DFT results

* CSi3 (P3m1): r2SCAN (remark: without LO-TO splitting) highest zone-center phonon frequency 747 cm⁻¹
* CaLi2 (I4/mmm): PBEsol density 1.095 g/cm³, mean distance to the nearest neighbour 3.151 Å, lattice constant a 3.795 Å, lattice constant c 11.36 Å, mean distance from the Li site to its 13 nearest neighbours 3.423 Å
* Sc2GeSiO7 (Cm): PBEsol shortest distance from Si to its first shell of neighbours 1.609 Å, longest distance from Si to its first shell of neighbours 1.660 Å
* Hf3NbO8 (Pm-3m), under 4.5 GPa: PBE (remark: doubtful: the average over energy may be far from the value at the Fermi level itself, and can even change the other way) density of states within about 0.4 eV of the Fermi level 0.326 states/eV per atom
* ordered W0.5Mo0.5S2 (Pm), under biaxial strain of +1.5% in the (001) plane: PBE+D3(BJ) hole mass (harmonic mean over directions) 0.611 m_e, energy relative to the unstrained cell 6.611 meV/atom, mean in-plane stress, positive in tension 4.155 GPa
* ScVMnCo (P4mm): LDA volume 12.6 Å³ per atom
* Sr2HfTiO6 (P4/mmm): optB88-vdW (remark: doubtful) mean electron effective mass 0.67 electron masses
* SnSi5 (C2/m): HSE06@PBE calculated smallest direct gap 0.905 eV
* sodium iron trifluoride (NaFeF3) (Cmcm), under biaxial strain of +0.5% in the (010) plane: PBE longest distance from Na to its first shell of neighbours 2.621 Å
* ordered Mg0.5Zn0.5O (P3m1), -0.5% uniaxial strain parallel to [1-100]: GW (G0W0 from LDA) calculated smallest direct gap 3.641 eV [expt.: Mg0.5Zn0.5O (alloy, P63mc): band gap = 4.5 eV (film)]
* Ga3P2As (P3m1), at the lattice parameters of In3P2As: GFN1-xTB (tight binding) lowest optical phonon at the zone centre (negative if imaginary) 57.53 cm⁻¹
* molybdenum diboride (MoB2) (P63/mmc): LAK density of states within about 0.2 eV of the Fermi level 0.170 states/eV per atom
* Mg3PAs (Pmm2): LDA calculated band gap 1.18 eV
* 2H-silicon carbide: PET-OMat-S (machine-learned potential) volume 10.5 Å³ per atom [expt.: volume = 10.34 Å³/atom (diffraction)]
* Mg2GeO2Se2 (Cm), under uniaxial strain of -4.5% in the [010] direction, other dimensions fixed: PET-OMAD-S (machine-learned potential) energy relative to the unstrained cell 10.69 meV/atom, uniaxial stress, positive in tension -3.647 GPa
* RuCo4Cu (C2/m), +2.4% uniaxial strain parallel to [100]: MACE-MPA-0 (machine-learned potential) volume 11.9 Å³ per atom